Computed values

According to LDA, monoclinic Hf$_{6}$C$_{5}$ (#12) has a volume per atom of 13.1 Å³ per atom. At the GGA-PBEsol level, HfMoN2 (P-6m2) shows a volume per atom of 10.7 Å³ per atom. At the TPSS level, TaTiCN (P4/mmm) shows a volume per atom of 10.4 Å³ per atom. In experiments on TaIr3 (Pm-3m), the volume is 14.67 Å³/atom (diffraction). At the r²SCAN level, L12 TaIr$_{3}$ shows a volume per atom of 14.9 Å³ per atom. According to PET-MAD-S 1.6 (machine-learned potential), orthorhombic BAlNSb (#25) has a volume per atom of 14.6 Å³ per atom. At the GGA-PBE level, Sr2BN2Br (R-3m) shows a volume per atom of 22.2 Å³ per atom. According to GGA-PBE, PbSrTi2O6 (Fm-3m) has a volume per atom of 12.4 Å³ per atom. At the PET-OMat-S (machine-learned potential) level, Sr2PdZnSi6 (Cm) (at 5 GPa) shows a volume per atom of 18.1 Å³ per atom. At the EAM (force field) level, trigonal PtFe$_{2}$ (#164) (remark: doubtful: it relaxed to a cell whose proportions differ from the given one's by over 8%) shows a volume per atom of 12.3 Å³ per atom. In the lab, CoGa (Pm-3m) shows a volume of 11.98 Å³/atom (diffraction). At the r²SCAN level, CsCl-type CoGa shows a volume per atom of 11.5 Å³ per atom. According to SevenNet-l3i5 (machine-learned potential), half-Heusler ScNiBi (#216) has a volume per atom of 20.4 Å³ per atom. According to GGA-PBEsol, monoclinic HfTi$_{2}$VO$_{8}$ (#3) has a volume per atom of 10.5 Å³ per atom. When Cu2S (P43212) is measured, the volume is 15.02 Å³/atom (diffraction). According to PBE+D3, rhombohedral dicopper sulfide (Cu$_{2}$S) (#166) has a volume per atom of 19.1 Å³ per atom. At the GGA-PBEsol level, tetragonal TiNbN$_{2}$ (#141) shows a volume per atom of 9.9 Å³ per atom. At the PET-OMAD-S (machine-learned potential) level, PbGe (P3m1) shows a volume per atom of 31.6 Å³ per atom. At the GGA-PBE level, rhombohedral In$_{2}$NP (#160) shows a volume per atom of 21.0 Å³ per atom.